Simulation summary

crystal & symmetry & system & functional & remark & result & experiment \\
\hline
Tl2Li2SeTe & P4mm & - & SevenNet-0 (machine-learned potential) & - & lowest ω_opt(Γ) (< 0 if imaginary) 31.75 cm⁻¹ & - \\
Bi2Si3O9 & P6_3/m & at 2 GPa & PET-MAD-S 1.6+D3(BJ) (machine-learned potential) & - & volume 13 Å³/atom & - \\
Ta3Rh5 & Cmmm & +1.2% (010) biaxial strain & DFT-r2SCAN & - & near-Fermi-level density of states (DOS, window half-width ≈ 0.2 eV) 0.740 states/eV per atom; strain energy 4.889 meV/atom; average of the two in-plane principal stresses (tension taken as positive) 4.325 GPa & - \\
Tl2AlF6 & C2/m & - & SevenNet-0 (machine-learned potential) & doubtful: it relaxed to a cell whose proportions differ from the given one's by over 8%; without LO-TO splitting & top zone-centre optical mode 500 cm⁻¹ & - \\
Ga4SnSb2Se & I-42m & - & SCAN+rVV10 & doubtful: it includes the strain energy of another functional's geometry & formation energy -0.2 eV atom⁻¹ & - \\
Zr4Ag3Pt5Sn4 & P-43m & - & PBEsol+SOC & - & near-Fermi-level density of states (DOS, window half-width ≈ 0.4 eV) 0.421 states/eV per atom & - \\
Ca2Co2Cu & Immm & - & DFT-PBEsol & without LO-TO splitting & top zone-centre optical mode 249 cm⁻¹ & - \\
wurtzite-stannite Cu2ZnSnS4 & - & at 12 GPa & DFT-r2SCAN & - & volume 18 Å³/atom & Cu2ZnSnS4 (I-4) at ambient pressure: volume = 20.02 Å³/atom (293 K, diffraction) \\
Pd6Si & P4/mmm & at 4 GPa & DFT-PBEsol & - & volume 14 Å³/atom & - \\
ZrSeTe & C2/m & - & optB88-vdW & - & formation energy -1.2 eV atom⁻¹ & - \\
InAl3BAs5 & Cm & - & GW (G0W0@HSE06) & - & calculated direct gap Eg,dir 1.756 eV & - \\
AgTeS2 & Pmn2_1 & at 4 GPa & MACE-MPA-0 (machine-learned potential) & - & volume 23 Å³/atom & - \\
Nb6AlGa & Pm-3 & fixed Nb6AlSn cell & DFT-HSE06 & - & calculated band-gap energy 0.0 eV & - \\
C18H4F4N4S4 & P-1 & at 1.5 GPa & rVV10 & - & calculated band-gap energy 1.0 eV & - \\
Sc3Tl & Pm-3m & - & MACE-MPA-0 (machine-learned potential) & - & longitudinal acoustic velocity (polycrystalline average) 4.384 km s⁻¹; transverse sound velocity vt of the polycrystalline aggregate 2.625 km s⁻¹; Debye temperature ΘD from the average sound velocity 301.2 K & - \\
BaMoCl6 & R-3 & - & DFT-r2SCAN & - & total magnetic moment per atom 0.2 μ_B/atom & - \\